Computed values

Formula	Space group	Case	Theory	Result	measured
V₂Ag₂MgBaO₈	P-3, no. 147	under uniaxial strain of +0.8% in the [0001] direction	HSE	lattice constant a 5.509 Å; lattice constant c 7.321 Å; density 5.240 g/cm³; mean distance to the nearest neighbour 1.905 Å; shortest distance from Ag to its first shell of neighbours 2.347 Å; longest distance from Ag to its first shell of neighbours 2.453 Å	-
Zn₃Mg₅	Cmmm, no. 65	fixed Mg₅Au₃ cell	r²SCAN	density of states within about 0.2 eV of the Fermi level 0.318 states/eV per atom	-
cubic PbHfO3	Pm-3m	-	HSE	calculated smallest direct gap 3.548 eV; hole mass (harmonic mean over directions) 0.468 m_e	PbHfO3 (perovskite, Pbam): band gap = 3.4 eV (optical measurement)
BaSi2	P4332	+1.5% biaxial strain in the (001) plane	r²SCAN	lowest optical phonon at the zone centre (negative if imaginary) 56.34 cm⁻¹	-